formula; symmetry; system; theory; remark; cell volume per atom [A^3/atom]; lab value
Ga2Al2SbAs3; No. 42; pressure: 4 GPa; PET-MAD-S 1.6 (machine-learned potential); -; 23.0; -
Sc2ZrAs2S2; No. 47; -; DFT-PBEsol; -; 20.6; -
VZn3; Pm-3m; -4.5% biaxial strain in the (001) plane; DFT-PBE; -; 13.3; unstrained VZn3 (Pm-3m): volume 14.24 Å³/atom (diffraction)
GeSiO4; No. 4; (100) biaxial strain, ε = -3.6%; PBE+D3; -; 13.2; -
Ca3SiSe; No. 156; -; WC; -; 27.8; -
Nb5V2C3N4; No. 44; (001) biaxial strain, ε = +2.4%; DFT-PBEsol; -; 10.5; -
rock-salt SnTe; Fm-3m; -; DFT-PBE; -; 32.6; volume 31.45 Å³/atom (diffraction)
LuScTa2O8; P2; +1.5% uniaxial strain along [001]; DFT-PBE; -; 12.5; -
Ho2Fe3Sb4; No. 139; -; DFT-PBE; -; 21.0; -
Nb3Ta3PtAl; No. 146; (0001) biaxial strain, ε = +0.75%; DFT-PBEsol; -; 17.1; -
AlB2-type HfB2; P6/mmm; -0.8% uniaxial strain along [0001]; optB88-vdW; -; 9.9; unstrained HfB2 (P6/mmm): volume 9.90 Å³/atom (diffraction)
PtNiSi2; No. 31; -; PET-OMat-S (machine-learned potential); -; 13.8; -
PbCaTi2O6; No. 63; -; DFT-PBE; -; 12.0; -
CdHgAsCl; R3m; at 1 GPa; DFT-PBEsol; -; 28.4; -
InGa2P2As; No. 156; pressure: 2 GPa; MS2; -; 22.5; -
In2GaBN4; No. 156; -; PET-MAD-S 1.6 (machine-learned potential); -; 12.1; -
Nb2CrSe4; C2/m; +2% uniaxial strain along [100]; DFT-PBEsol; doubtful; 18.1; unstrained Nb2CrSe4 (C2/m): volume 19.17 Å³/atom (diffraction)
Sr2ZrTiO6; Amm2; started as Cm; AM05+U; -; 13.3; -
MoSSe; No. 186; (0001) biaxial strain, ε = +0.8%; GFN1-xTB (tight binding); doubtful: it relaxed to a cell whose proportions differ from the given one's by over 8%; 19.2; -
HgZnSeTe; No. 156; -; DFT-r2SCAN; -; 28.9; -
Ti2TaMoRu4; No. 123; -; PET-OMat-S (machine-learned potential); -; 15.1; -
Mg2Zn3O5; No. 44; (001) biaxial strain, ε = -1%; rigid-ion Morse (force field); -; 11.8; -
CdGeN2 (cadmium germanium nitride); No. 156; (10-10) biaxial strain, ε = +1%; DFT (LDA); -; 13.4; -
PbSnSSe; No. 25; (001) biaxial strain, ε = -2.25%; optB86b-vdW; -; 26.7; -
rock-salt TaC; Fm-3m; -; MS2; -; 11.0; volume 11.04 Å³/atom (diffraction)
alpha-tin; No. 227; -; MACE-MPA-0 (machine-learned potential); -; 35.8; volume 34.19 Å³/atom (diffraction)
BiSbSeTe2; No. 160; [0001] axis strained uniaxially by -1.2%; PBE+D3(BJ); -; 30.4; -
CdSnGe2O7; No. 5; (001) biaxial strain, ε = -2.4%; DFT-r2SCAN; -; 12.7; -
Cd4S2SeTe; No. 8; (001) biaxial strain, ε = -3%; DFT-r2SCAN; -; 27.8; -
TaTi2IrO8; No. 47; -; DFT-PBEsol; -; 10.8; -
FeCoPdMn; No. 47; -; SevenNet-0 (machine-learned potential); doubtful: it relaxed to a cell whose proportions differ from the given one's by over 8%; 12.2; -
MoCu5; No. 167; (0001) biaxial strain, ε = -1.5%; DFT (LDA); -; 11.6; -